{"formula": "LaZn3Al", "sg": "I4mm", "case": "at 2 GPa", "xc": "SevenNet-0 (machine-learned potential)", "cell volume per atom [Å³ per atom]": 19.7}
{"formula": "Ga7AlTe2Se6", "sg": "P3m1", "case": "+2% uniaxial strain along [1-100]", "xc": "r²SCAN+D3(BJ)", "cell volume per atom [Å³ per atom]": 26.2}
{"formula": "C30H12O4", "sg": "P-1", "case": "at 2 GPa", "xc": "r²SCAN+D3(BJ)", "cell volume per atom [Å³ per atom]": 8.6, "experimental value": "C30H12O4 (P-1) at ambient pressure: volume = 9.64 Å³/atom (100 K, diffraction)"}
{"formula": "Cd₄AsSe₂I", "sg": "Fmm2, #42", "xc": "MACE-MPA-0+D3(BJ) (machine-learned potential)", "cell volume per atom [Å³ per atom]": 31.1}
{"formula": "K2TaI6", "sg": "Fm-3m", "xc": "DFT (LDA)", "cell volume per atom [Å³ per atom]": 36.5}
{"formula": "GaAlPAs", "sg": "Pmm2, #25", "case": "(001)-plane biaxial strain: -1%", "xc": "PET-MAD-S 1.6 (machine-learned potential)", "cell volume per atom [Å³ per atom]": 21.4}
{"formula": "Cs₄CdZnGe₂", "sg": "C2/m, #12", "case": "(001)-plane biaxial strain: +3%", "xc": "PET-OMAD-S (machine-learned potential)", "cell volume per atom [Å³ per atom]": 39.3}
{"formula": "SnSi3O8", "sg": "C2", "case": "+1.5% biaxial strain in the (001) plane", "xc": "MACE-MPA-0+D3(BJ) (machine-learned potential)", "cell volume per atom [Å³ per atom]": 15.6}
{"formula": "In₂Se₃S₂", "sg": "Cm, #8", "xc": "DFT-r2SCAN", "cell volume per atom [Å³ per atom]": 26.5}
{"formula": "MgCoGaO₄", "sg": "Imma, #74", "xc": "MACE-MPA-0 (machine-learned potential)", "cell volume per atom [Å³ per atom]": 10.1}
{"formula": "Zn2Si2AsP2Sb", "sg": "P1", "xc": "DFT-r2SCAN", "cell volume per atom [Å³ per atom]": 21.4}
{"formula": "TlNiGaF₆", "sg": "P312, #149", "xc": "SCAN+rVV10", "cell volume per atom [Å³ per atom]": 15.5}
{"formula": "GeF₄ (tetrafluorogermane)", "sg": "C2/c, #15", "xc": "r²SCAN+D3(BJ)", "remark": "doubtful: two programs disagree under rVV10", "cell volume per atom [Å³ per atom]": 13.9, "experimental value": "GeF4 (I-43m): volume = 16.50 Å³/atom (diffraction)"}
{"formula": "Mg₂Co₃Ga", "sg": "R3̄m, #166", "xc": "DFT-PBEsol", "cell volume per atom [Å³ per atom]": 13.5}
{"formula": "CHF₃", "sg": "P6₃, #173", "case": "under 8 GPa", "xc": "rVV10", "cell volume per atom [Å³ per atom]": 8.6}
{"formula": "hafnon (hafnium(IV) silicate)", "case": "(001)-plane biaxial strain: +1%", "xc": "DFT-r2SCAN", "cell volume per atom [Å³ per atom]": 10.8, "experimental value": "unstrained HfSiO4 (I41/amd): volume = 10.73 Å³/atom (diffraction)"}
{"formula": "Mn3NP", "sg": "Cmcm", "case": "spins ferromagnetic", "xc": "r²SCAN+rVV10", "cell volume per atom [Å³ per atom]": 10.8}
{"formula": "RbInI₄O₁₂", "sg": "C2, #5", "case": "(001)-plane biaxial strain: -0.5%", "xc": "DFT-r2SCAN", "cell volume per atom [Å³ per atom]": 17.1}
{"formula": "CsSn₂Br₅", "sg": "I4/mcm, #140", "case": "+1.5% strain applied along the [110] axis", "xc": "DFT-PBEsol", "cell volume per atom [Å³ per atom]": 33.3, "experimental value": "unstrained CsSn2Br5 (I4/mcm): volume = 34.36 Å³/atom (diffraction)"}
{"formula": "SrIrRhO6", "sg": "P-31m", "xc": "DFT-r2SCAN", "remark": "doubtful", "cell volume per atom [Å³ per atom]": 13.9}
{"formula": "C₅H₁₀N₁₀S₂", "sg": "P1̄, #2", "xc": "HSE06+D3(BJ)", "cell volume per atom [Å³ per atom]": 12.0}
{"formula": "Sr₂AlBiO₆", "sg": "I4/m, #87", "xc": "OFR2", "cell volume per atom [Å³ per atom]": 12.5}
{"formula": "Mg₃HgZnS₅", "sg": "R3m, #160", "case": "(112̄0)-plane biaxial strain: +1%", "xc": "DFT-HSE06", "cell volume per atom [Å³ per atom]": 23.0}
{"formula": "Mn6RuPd", "sg": "Pm-3", "xc": "DFT-PBEsol", "remark": "not the ground state", "cell volume per atom [Å³ per atom]": 11.6}
{"formula": "NbRuMo6", "sg": "P4/mmm", "xc": "DFT-r2SCAN", "cell volume per atom [Å³ per atom]": 15.7}
{"formula": "C8O4Te2", "sg": "Pca21", "xc": "r²SCAN+D3(BJ)", "cell volume per atom [Å³ per atom]": 16.1}
{"formula": "Mo₂WPd₃AlGe₂", "sg": "Pm, #6", "xc": "DFT-PBEsol", "cell volume per atom [Å³ per atom]": 14.9}
{"formula": "V₇Ni", "sg": "I4/mmm, #139", "xc": "MACE-MPA-0 (machine-learned potential)", "cell volume per atom [Å³ per atom]": 13.0}
{"formula": "Pt₅AlGe", "sg": "P4/mmm, #123", "xc": "DFT (LDA)", "cell volume per atom [Å³ per atom]": 15.1}
{"formula": "In7As4Sb3", "sg": "R3", "xc": "PBEsol0", "cell volume per atom [Å³ per atom]": 30.0}
{"formula": "CaSn₂S₃", "sg": "P3̄m1, #164", "case": "under 3 GPa", "xc": "DFT-HSE06", "cell volume per atom [Å³ per atom]": 23.3}
{"formula": "FeCoPt₂", "sg": "Pmmm, #47", "xc": "DFT-PBEsol", "cell volume per atom [Å³ per atom]": 13.2}